Task: estimate the PBEsol+SOC result for Pt₃Pd₃W₂ (#21).
Answer: V/N 14.7 Å³ per atom

Q: What does AM05 give for Mg3SSe2 (P3m1) (remark: doubtful: it includes the strain energy of another functional's geometry)?
A: The formation energy from the elements is -1.25 eV atom⁻¹.

Q: What does DFT-r2SCAN give for PbSnIn₂Pd₈Sb₄ (#65)?
A: The calculated band gap Eg is 0.00 eV.

Task: estimate the DFT-r2SCAN result for NiPd₂Fe₄Mn (#123) (under uniaxial strain of +2.4% in the [100] direction, other dimensions fixed).
Answer: optical reflectivity at a wavelength of 589 nm 60.13 %, n at 589 nm 2.890, k at 589 nm 3.723, n at 193 nm 1.103 and k at 193 nm 1.729

Q: What does PET-OMat-S (machine-learned potential) give for TiMn2Ga5 (I4/mmm)?
A: The bulk modulus B is 107 GPa.

Q: What does evGW0@r2SCAN give for Al₂Ga₂ZnMgO₈ (#44)?
A: The calculated minimum vertical band gap is 6.405 eV and the optical transition energy (median) is 14.41 eV.

Task: estimate the B3PW91 result for Ag₂CsRbTe₂ (#164).
Answer: calculated minimum vertical band gap 1.694 eV

Task: estimate the TASK result for Pb₃MgSe₂Te₂ (#35).
Answer: strong-absorption onset (α = 10 μm⁻¹) 2.328 eV, optical reflectivity at a wavelength of 589 nm 36.03 %, n at 589 nm 3.990, k at 589 nm 0.226 and k at 193 nm 1.550

Task: estimate the DFT-r2SCAN result for CrN (#139) (under biaxial strain of -2% in the (110) plane).
Answer: net magnetization 0.00 μB per atom

Q: What does rVV10 give for C₂Br₃N (#14) (at 1.5 GPa)?
A: The electron band mass is 1.77 m_e.

Q: What does DFT-HSE06 give for Ir₃Fe (#221)?
A: The average DOS within approximately ±0.2 eV of the Fermi level is 0.550 states/eV per atom, the electron spin polarization in an energy window around EF is 19.97 % and the largest local spin magnetic moment μ_spin is 3.553 Bohr magnetons.

Task: estimate the DFT-PBEsol result for CaTe (#221).
Answer: formation energy from the elements -1.46 eV atom⁻¹
Measurements on CaTe (Fm-3m) find a formation enthalpy of -63 kcal/mol.

Q: What does HISS give for CuAl2-type In₂Ag (+1.5% [001] uniaxial strain)?
A: The average DOS within approximately ±0.2 eV of the Fermi level is 0.326 states/eV per atom.

Q: What does r2SCAN+D3(BJ) give for gray As (R-3m) (at 0.5 GPa)?
A: The V/N is 21.3 Å³ per atom.
In experiments on As (R-3m) at ambient pressure, the volume is 21.33 Å³/atom (78 K, diffraction).

Task: estimate the DFT-r2SCAN result for La6AgAuO12 (C2/m) (-3% biaxial strain in the (001) plane) (remark: doubtful: two programs disagree under PBEsol).
Answer: E_strain 24.02 meV/atom

Q: What does LAK give for GaIn₂Sc₉N₃ (#164)?
A: The average DOS within approximately ±0.4 eV of the Fermi level is 0.444 states/eV per atom.

Q: What does OFR2 give for ZrIr7 (Fm-3m)?
A: The calculated band gap Eg is 0.00 eV.

Task: estimate the TM result for L21 Ru₂TiSi (+0.5% [110] uniaxial strain).
Answer: calculated band gap Eg 0.00 eV
As measured, unstrained Ru2TiSi (Fm-3m) has a band gap of 0.24 eV (polycrystal).

Task: estimate the PBE0 result for YSc6InN8 (C2/m) (+3% biaxial strain in the (001) plane).
Answer: calculated band gap Eg 2.15 eV

Task: estimate the optPBE-vdW result for Al₈Cu₃PtRu₄ (#38).
Answer: formation energy from the elements -0.59 eV atom⁻¹

Task: estimate the DFT-PBEsol result for BiYSr₂O₂Te₃ (#8).
Answer: mh* (harmonic average over directions) 0.534 m_e

Q: What does optPBE-vdW give for Sn₂Cd₂MgSe₅ (#166) (R3̄m configuration, 40% heteroatomic pairs) (remark: doubtful: it includes the strain energy of another functional's geometry)?
A: The total energy with respect to the R3m configuration with 20% unlike-atom pairs is 1.997 meV/atom.

Task: estimate the DFT-PBEsol result for AlMnB (#12) (under biaxial strain of +3.6% in the (001) plane).
Answer: average DOS within approximately ±0.2 eV of the Fermi level 0.301 states/eV per atom, E_strain 27.56 meV/atom and average in-plane stress (tensile positive) 11.19 GPa

Q: What does TM give for Mo₅Ti (#164)?
A: The V/N is 15.5 Å³ per atom.

Q: What does BLYP give for CoK₂Te₂ (#72) (antiferromagnetic order between adjacent (010) planes)?
A: The average DOS within approximately ±0.4 eV of the Fermi level is 0.763 states/eV per atom and the largest local spin magnetic moment μ_spin is 2.055 Bohr magnetons.

Q: What does EAM (force field) give for Ti3WCoAl5 (P4mm) (remark: doubtful: it relaxed to a cell whose proportions differ from the given one's by over 8%)?
A: The bulk modulus B is 87 GPa.

Task: estimate the DFT-HSE06 result for Ti3Nb3Ir2 (Pmm2).
Answer: elastic-constant Debye temperature TD 359.9 K

Q: What does DFT-HSE06 give for W₄ZrSe₁₀ (#164)?
A: The average DOS within approximately ±0.4 eV of the Fermi level is 0.312 states/eV per atom.

Task: estimate the MS2 result for K3SeO4F (P-43m).
Answer: calculated minimum vertical band gap 4.876 eV

Task: estimate the DFT-r2SCAN result for V₂NbC₂ (#166).
Answer: average DOS within approximately ±0.2 eV of the Fermi level 0.495 states/eV per atom

Task: estimate the DFT-HSE06 result for Mo₃V (#225) (at 2.5 GPa).
Answer: average DOS within approximately ±0.2 eV of the Fermi level 0.398 states/eV per atom and Fermi-surface average of vF 7.970 10⁵ m/s

Q: What does DFT-r2SCAN give for L10 PtNi (#123)?
A: The net magnetization is 0.61 μB per atom.
In the lab, PtNi (disordered, Fm-3m) shows a saturation moment per atom of 0.25 μB (disordered, vibrating sample magnetometer).